Calculated properties

Calculations on FeMn [Pm-3m] with MACE-MPA-0 (machine-learned potential) yield a formation energy of 0.05 eV/atom.
With HSE06, we obtain for rhombohedral Sn2Pb3Se3Te2 [R-3m] a calculated smallest direct gap of 0.464 eV.
With PBEsol, we obtain for tetragonal ZnPd2In [P4/mmm] a density of states within about 0.2 eV of the Fermi level of 0.414 states/eV per atom, a mean Fermi velocity of 7.028 10⁵ m/s, a shear modulus (Hill average) of 36.10 GPa, a Young's modulus (Hill average) of 100.3 GPa, an energy relative to the Fm-3m structure of -5.04 meV/atom and a Poisson's ratio (Hill average) of 0.390.
With r²SCAN, we obtain for orthorhombic FeCoNi6B4 [Amm2] (under an applied pressure of 4 GPa) a volume of 8.5 Å³/atom.
With rev-vdW-DF2, we obtain for orthorhombic PSF3 [Pmn2_1] (under an applied pressure of 8 GPa) a calculated band gap of 4.25 eV.
With r²SCAN, we obtain for triclinic ordered CuScSeTe0.5S0.5 [P1] (lattice fixed to that of Cu2Al2Se2TeS) a calculated band gap of 1.06 eV.
Calculations on orthorhombic CoPt3Ni4 [Imm2] ((100) biaxial strain, ε = +1%) with HSE06 yield a calculated band gap of 0.00 eV.
With r²SCAN, we obtain for rhombohedral SrCu6F8 [R-3] ((0001) biaxial strain, ε = +2.25%) a volume of 12.6 Å³/atom.
Calculations on monoclinic Cu2HgTiSeTe3 [Cm] with r²SCAN yield a density of 6.321 g/cm³, a mean distance to the nearest neighbour of 2.525 Å, a lattice constant a of 8.569 Å, a lattice constant b of 8.549 Å, a lattice constant c of 7.365 Å and a β of the conventional cell of 125.4 °.
Calculations on orthorhombic GaB4P4Sb [Imm2] with r²SCAN yield a longest distance from B to its first shell of neighbours of 2.221 Å.
Calculations on triclinic C20Br14N4 [P-1] (under an applied pressure of 3 GPa) with rVV10 yield a calculated band gap of 1.06 eV.
Calculations on monoclinic Ir5Mn [Pm] (under an applied pressure of 4 GPa) with r²SCAN yield a net magnetic moment of 0.40 μB/atom.
Calculations on TiGe2 [Pnma] with PET-MAD-S 1.6 (machine-learned potential) yield a volume of 16.3 Å³/atom. Measurements on TiGe2 (Fddd) find a volume of 15.97 Å³/atom (diffraction).
With PBEsol, we obtain for monoclinic Hf2IrSi2 [C2/m] (under an applied pressure of 4 GPa) a density of states within about 0.2 eV of the Fermi level of 0.461 states/eV per atom.
With PBEsol, we obtain for Sc4FeCo [P4/mmm] a volume of 18.2 Å³/atom.
With rSCAN, we obtain for rhombohedral CsIF6 [R-3] a calculated smallest direct gap of 4.350 eV.
Calculations on Ti2MoGe2Si4 [C222] with r²SCAN yield a lattice constant a of 4.757 Å, a lattice constant b of 8.272 Å, a lattice constant c of 6.548 Å, a density of 5.791 g/cm³, a mean distance to the nearest neighbour of 2.547 Å and a shortest distance from Ge to its first shell of neighbours of 2.585 Å.
Calculations on monoclinic CaRu2S5O [Cm] (uniaxial [100] strain of -2%) with r²SCAN yield a volume of 16.6 Å³/atom.
With LDA, we obtain for tetragonal K2CaH4 [I4/mmm] an elastic constant C33 of 48.48 GPa, an elastic constant C44 of 13.65 GPa, a Poisson's ratio (Hill average) of 0.220, a longitudinal speed of sound in a polycrystal of 5.301 km/s, a transverse speed of sound in a polycrystal of 3.178 km/s and an elastic Debye temperature of 399.2 K.
Calculations on YZrTiNi9 [R3m] (+2% biaxial strain in the (0001) plane, other dimensions held) with r²SCAN yield a mean distance to the nearest neighbour of 2.490 Å, a shortest distance from Ti to its first shell of neighbours of 2.748 Å and a longest distance from Ti to its first shell of neighbours of 3.233 Å.
Calculations on orthorhombic TeSeO4 [Ima2] (-4.5% (100) biaxial strain, out-of-plane dimension fixed) with DD-r²SCANH yield a calculated smallest direct gap of 4.592 eV.
Calculations on triclinic C4H12I4N2 [P-1] with HSE06+D3 yield a calculated band gap of 2.81 eV.
Calculations on monoclinic C12H12S4 [P2_1/c] (under an applied pressure of 6 GPa) with r²SCAN+D3(BJ) yield a volume of 8.2 Å³/atom. Experimentally, C12H12S4 (P21/c) at ambient pressure has a volume of 10.66 Å³/atom (296 K, diffraction).
With LDA, we obtain for Co3CuN [Pm-3m] (remark: doubtful) a shear modulus (Hill average) of 107.2 GPa, a Young's modulus (Hill average) of 281.4 GPa, an elastic constant C11 of 450.7 GPa, an elastic constant C12 of 149.9 GPa, an elastic constant C44 of 85.21 GPa and a Poisson's ratio (Hill average) of 0.313.